Cu2CdSr2Bi2O8 in I4/mmm, #139 | DFT (LDA) | V/N: 13.5 A^3/atom
LaIrSi-type PtBaAs | DFT (PBEsol) | V/N: 25.3 A^3/atom
ReSeTe in P6_3mc, #186 | PBE+D3(BJ) | V/N: 21.2 A^3/atom
Ga4PAs3 in P3m1 | DFT (r2SCAN) | V/N: 22.1 A^3/atom
InAlN2 (indium aluminum nitride) in P3m1, #156 | PW91 | V/N: 13.4 A^3/atom
In3AlO6 (indium aluminum oxide) in R3, #146 | PET-OMat-S (machine-learned potential) | V/N: 12.0 A^3/atom
cubic diamond (C), biaxially strained by +1% in the (001) plane | DFT (PBE) | V/N: 5.8 A^3/atom; vs measured: unstrained C (Fd-3m): volume 5.67 Å³/atom (diffraction)
SrCaRu2O6 (strontium calcium ruthenium oxide) in I-42m, #121 | DFT (LDA) | V/N: 11.3 A^3/atom
beta-FeB in Pnma, #62 | DFT (PBEsol) | V/N: 7.8 A^3/atom; vs measured: volume 8.23 Å³/atom (300 K, diffraction)
OsPAs in Pmn2_1, #31, pressure: 2 GPa | DFT (PBE) | V/N: 16.0 A^3/atom
Ca3MnO4 (calcium manganese oxide) in C2/m, #12, biaxially strained by +1% in the (010) plane | DFT (PBEsol) | V/N: 13.0 A^3/atom
SnGe in I-4m2, +3.6% uniaxial strain along [110] | DFT (PBEsol) | V/N: 22.9 A^3/atom
PdCo2NiO4 (palladium cobalt nickel oxide) in P2/m, #10 | CHGNet 0.3.0 (machine-learned potential) | V/N: 10.5 A^3/atom
AlKSTe in Pmm2, #25 | PBE+D4 | V/N: 31.7 A^3/atom
NbP (niobium phosphide) in P-6m2, #187 | DFT (PBEsol) | V/N: 15.6 A^3/atom
fluorite-type CuAl2, pressure: 20 GPa | EAM (force field) | V/N: 14.2 A^3/atom; vs measured: CuAl2 (I4/mcm) at ambient pressure: volume 14.96 Å³/atom (diffraction)